DFT (r2SCAN) predicts that Sr3Ga3Ge2NbO14 in P321 (remark: without LO-TO splitting) has a highest Γ-point phonon frequency of 830 cm-1. DFT (r2SCAN) predicts that hexagonal Ba<sub>5</sub>Re<sub>3</sub>O<sub>15</sub>Cl in P6<sub>3</sub>cm, #185 has an elastic stiffness C11 of 94.6 GPa, an elastic stiffness C12 of 41.2 GPa, an elastic stiffness C13 of 41.0 GPa, an elastic stiffness C33 of 86.3 GPa and an elastic stiffness C44 of 21.7 GPa. HSE06+SOC predicts that positive charge carriers (holes) in tetragonal Bi<sub>2</sub>PdO<sub>4</sub> in P4/ncc, #130 has a thermoelectric power at 900 K and a carrier density of 1e+18 cm⁻³ of 739 uV/K, a thermoelectric power at 900 K and a carrier density of 1e+19 cm⁻³ of 544 uV/K, a thermoelectric power at 900 K and a carrier density of 1e+20 cm⁻³ of 345 uV/K and a thermoelectric power at 900 K and a carrier density of 1e+21 cm⁻³ of 134 uV/K. r2SCAN+rVV10 predicts that trigonal BaMg<sub>2</sub>Bi<sub>2</sub> in P-3m1, #164 (at 300 kelvin) has a cubic-to-harmonic force ratio in percent at classical thermal displacements of 21, a percent of heat-carrying phonon scattering due to four-phonon processes of 20 and a percentage of lattice thermal conductivity from wave-like tunnelling of 1. hybrid DFT (HSE06) gives trigonal Al<sub>4</sub>Cr<sub>2</sub>O<sub>9</sub> in P-3c1, #165 an optical permittivity ε<sub>opt</sub> of 3.72, a refr. index of 1.93, a linear birefringence of 0.005, a below-gap reflectance of 0.101 and an electronic part of the polarisability (α<sub>el</sub>) of 15.2 Å³ per formula unit. DFT (r2SCAN) predicts that monoclinic SrHfGe<sub>2</sub>O<sub>7</sub> in C2, #5 has a phonon free energy at 50 K of 70 meV atom⁻¹, a phonon free energy at 100 K of 68 meV atom⁻¹, a phonon free energy at 200 K of 58 meV atom⁻¹, a phonon free energy at 298 K of 40 meV atom⁻¹, a phonon free energy at 600 K of -49 meV atom⁻¹ and a phonon free energy at 1000 K of -221 meV atom⁻¹. DFT (r2SCAN) predicts that rhombohedral Mg<sub>2</sub>ScNbO<sub>6</sub> in R3, #146 (at 300 kelvin) has a κ<sub>ph</sub> ∥ a of 8.7 W m-1 K-1, a κ<sub>lat</sub> (b axis) of 8.7 W m-1 K-1 and a lattice thermal conductivity along the c axis of 8.9 W m-1 K-1. DFT (r2SCAN) gives trigonal SrMg<sub>2</sub>FeH<sub>8</sub> in P-3m1, #164 a root mean square atomic displacement (Sr, ∥ c, 298 K) of 0.083 Å, a √⟨u_⊥c²⟩ of Sr at 298 K of 0.098 Å, a root mean square atomic displacement (Mg, ∥ c, 298 K) of 0.091 Å, a √⟨u_⊥c²⟩ of Mg at 298 K of 0.087 Å, a root mean square atomic displacement (Fe, ∥ c, 298 K) of 0.078 Å and a √⟨u_⊥c²⟩ of Fe at 298 K of 0.064 Å. r2SCAN+rVV10 gives rhombohedral indium(II) sulfide (InS) in R3m, #160 (at 300 kelvin) a lattice thermal conductivity of 11 W m-1 K-1, a κ<sub>lat</sub> without phonon-isotope scattering of 11 W m-1 K-1, a κ<sub>lat</sub> (grain size 100 nm) of 5.9 W m-1 K-1, a thermal diffusivity of the lattice of 7.8 mm²/s, a volumetric specific heat at constant volume of 1.45 MJ/(m³ K) and an anharmonic phonon linewidth as a percentage of phonon frequency (weighted by heat capacity) of 0.67. DFT (r2SCAN) gives the Nb 3d photoelectron line of rhombohedral TiNb<sub>3</sub>O<sub>6</sub> in R-3, #148 (reference: niobium, in space group 229) a VBM-referenced binding energy (BE) of 204.05 eV, a shift in binding energy of 1.75 eV, an initial-state contribution to the binding energy shift of 1.12 eV and a final-state contribution to the core-level shift of 0.63 eV. DFT (r2SCAN) gives Ba3SrSb2O9 in P-1 a Ba-projected mean phonon frequency of 87 cm-1, a Sr-projected mean phonon frequency of 172 cm-1, a Sb-projected mean phonon frequency of 237 cm-1 and an O-projected mean phonon frequency of 389 cm-1. r2SCAN+SOC predicts that cubic ErPdSb in F-43m, #216 (remark: The undoped crystal's own electrons and holes change the coefficient by 10 μV/K or more up to 10¹⁸ per cm³ at 300 K, up to 10¹⁹ at 600 K and up to 10²⁰ at 900 K, and the second set's often at heavier doping and lower temperature too. Those values hang on the gap, and on giving electrons and holes the same relaxation time. In the DFT code and without spin-orbit coupling, HSE06 gives these bands a gap of 0.43 eV) has an undoped Seebeck coefficient α at 300 K (scattering rate ∝ DOS) of 355 uV/K, an undoped Seebeck coefficient α at 600 K (scattering rate ∝ DOS) of 195 uV/K and an undoped Seebeck coefficient α at 900 K (scattering rate ∝ DOS) of 144 uV/K. DFT (r2SCAN) gives fluor-topaz (Al<sub>2</sub>SiO<sub>4</sub>F<sub>2</sub>) a percent a-axis strain at 1% volumetric strain of 0.25, a percent change in lattice parameter b per 1% change in volume of 0.38 and a linear strain along c (%) per 1% increase in volume of 0.36. r2SCAN+SOC predicts that positive charge carriers (holes) in Fe2P-type Pt<sub>2</sub>Ge (remark: The undoped crystal's own electrons and holes change the coefficient by 10 μV/K or more up to 10²¹ per cm³ at 300 K, up to 10²¹ at 600 K and up to 10²¹ at 900 K, and the second set's often at heavier doping and lower temperature too. Those values hang on the overlap, and on giving electrons and holes the same relaxation time. HSE06 gives these bands no gap) has a thermoelectric power at 600 K and a carrier density of 1e+18 cm⁻³ of 6 uV/K, a thermoelectric power at 600 K and a carrier density of 1e+19 cm⁻³ of 6 uV/K, a thermoelectric power at 600 K and a carrier density of 1e+20 cm⁻³ of 6 uV/K and a thermoelectric power at 600 K and a carrier density of 1e+21 cm⁻³ of 6 uV/K. DFT (r2SCAN) predicts that triclinic Gd<sub>4</sub>Zr<sub>3</sub>O<sub>12</sub> in P-1, #2 (at 300 kelvin) has a κ<sub>L</sub> ∥ a (within one 100 nm grain) of 3.5 W m-1 K-1, a lattice thermal conductivity κ<sub>L</sub> of an individual 100 nm crystallite along the b axis of 4.1 W m-1 K-1 and a grain-interior phonon thermal conductivity parallel to c at 100 nm grain size of 3.3 W m-1 K-1. DFT (r2SCAN) predicts that rhombohedral silver bismuthate (AgBiO<sub>3</sub>) in R-3, #148 has a cell volume per atom of 15 Å³/atom. Experimentally, it has a volume of 14.81 Å³/atom (diffraction). r2SCAN+SOC predicts that positive charge carriers (holes) in monoclinic yttrium orthoniobate (YNbO<sub>4</sub>) in P2/c, #13 has a thermoelectric power at 600 K and a carrier density of 1e+18 cm⁻³ of 722 uV/K, a thermoelectric power at 600 K and a carrier density of 1e+19 cm⁻³ of 524 uV/K, a thermoelectric power at 600 K and a carrier density of 1e+20 cm⁻³ of 330 uV/K and a thermoelectric power at 600 K and a carrier density of 1e+21 cm⁻³ of 172 uV/K. r2SCAN+U and HSE06 gives tetragonal Ba<sub>2</sub>FeGe<sub>2</sub>O<sub>7</sub> in P-42<sub>1</sub>m, #113 (remark: signs depend on the cell's orientation) a piezoelectric charge coefficient d14 of 4.2 pC/N and a piezoelectric charge coefficient d36 of -1.8 pC/N. DFT (r2SCAN) predicts that rhombohedral AuGaS<sub>2</sub> in R-3m, #166 (at 600 kelvin) has a κ<sub>ph</sub> ∥ a of 2.5 W m-1 K-1, a κ<sub>lat</sub> (b axis) of 2.5 W m-1 K-1 and a lattice thermal conductivity along the c axis of 5.2 W m-1 K-1. HSE06+SOC predicts that electrons in Ba4Nb2O9 in P-3m1 has a thermoelectric power at 300 K and a carrier density of 1e+18 cm⁻³ of -653 uV/K, a thermoelectric power at 300 K and a carrier density of 1e+19 cm⁻³ of -455 uV/K, a thermoelectric power at 300 K and a carrier density of 1e+20 cm⁻³ of -263 uV/K and a thermoelectric power at 300 K and a carrier density of 1e+21 cm⁻³ of -93 uV/K. r2SCAN+SOC gives positive charge carriers (holes) in tetragonal YCu<sub>2</sub>ScO<sub>2</sub>Se<sub>2</sub> in P4mm, #99 (remark: The undoped crystal's own electrons and holes change the coefficient by 10 μV/K or more up to 10¹⁸ per cm³ at 900 K, and the second set's often at heavier doping and lower temperature too. Those values hang on the gap, and on giving electrons and holes the same relaxation time. r2SCAN usually makes a gap too narrow. HSE06 gives these bands a gap of 2.10 eV) a thermoelectric power at 300 K and a carrier density of 1e+18 cm⁻³ of 588 uV/K, a thermoelectric power at 300 K and a carrier density of 1e+19 cm⁻³ of 395 uV/K, a thermoelectric power at 300 K and a carrier density of 1e+20 cm⁻³ of 224 uV/K and a thermoelectric power at 300 K and a carrier density of 1e+21 cm⁻³ of 94 uV/K. r2SCAN+rVV10 gives trigonal Pd<sub>3</sub>V<sub>2</sub>S<sub>8</sub> in P-3m1, #164 (at 300 kelvin) a κ<sub>L</sub> ∥ a (within one 100 nm grain) of 1.9 W m-1 K-1, a lattice thermal conductivity κ<sub>L</sub> of an individual 100 nm crystallite along the b axis of 1.9 W m-1 K-1 and a grain-interior phonon thermal conductivity parallel to c at 100 nm grain size of 1.2 W m-1 K-1. r2SCAN+U gives rutile nickel difluoride in P4<sub>2</sub>/mnm, #136 (at 600 kelvin) an upper cut-off frequency enclosing 50% of the integrated spectral thermal conductivity κ(ω) for 100 nm grains of 123 cm-1 and an upper cut-off frequency enclosing 90% of the integrated spectral thermal conductivity κ(ω) for 100 nm grains of 241 cm-1. r2SCAN+rVV10 gives tetragonal Zn<sub>3</sub>BeTe<sub>4</sub> in I-42m, #121 a ΔH<sub>f</sub> of -0.5 eV atom⁻¹.